Computed values

DFT (r2SCAN) run on AuSnF8 (space group Cm) finished: calculated bandgap = 1.5 eV
DD-r2SCANH run on BeB₂C₂ (space group Cc) finished: calculated bandgap = 2.4 eV
DFT (PBE) run on NiPt (space group Pnma) finished: calculated bandgap = 0.0 eV; vs expt.: Pt0.5Ni0.5 (alloy, disordered fcc, Fm-3m): band gap = 0 eV (a metal, no gap)
hybrid DFT (HSE06) run on LiTlO₂ (space group P3m1) finished: calculated bandgap = 0.9 eV
hybrid DFT (HSE06) run on LiPO3 (space group I-42d) finished: calculated bandgap = 7.9 eV
HSEsol run on Cu₄MgSe₂S (space group R3̄m) finished: calculated bandgap = 1.0 eV
hybrid DFT (HSE06) run on K₂Ti₂O₃S₂ (space group C2/m) finished: calculated bandgap = 3.0 eV
hybrid DFT (HSE06) run on BaPbZr2O6 (space group R3) finished: calculated bandgap = 4.9 eV
DFT (r2SCAN) run on TiNi₂B₂ (space group I4/mmm) finished: calculated bandgap = 0.0 eV
hybrid DFT (HSE06) run on Na₂FeF₄ (space group Cmmm) finished: calculated bandgap = 3.5 eV
r2SCAN+rVV10 run on UOF4 (space group R3m) finished: calculated bandgap = 2.9 eV
hybrid DFT (HSE06) run on CsNaRe₂O₈ (space group P3̄m1) finished: calculated bandgap = 6.0 eV
DFT (r2SCAN) run on Nd2CrO4 (space group I4/mmm) (remark: 4f levels left out) finished: calculated bandgap = 1.8 eV
hybrid DFT (HSE06) run on Li3VO4 (space group P-43m) finished: calculated bandgap = 6.2 eV; vs expt.: Li3VO4 (Pmn21): optical gap = 3.87 eV (single crystal, UV-visible transmission edge)
DD-r2SCANH with spin-orbit coupling run on Ra₂SrMoO₆ (space group R3̄) finished: calculated bandgap = 4.5 eV
r2SCAN+U run on FeThI5Br (space group Cc) finished: calculated bandgap = 2.6 eV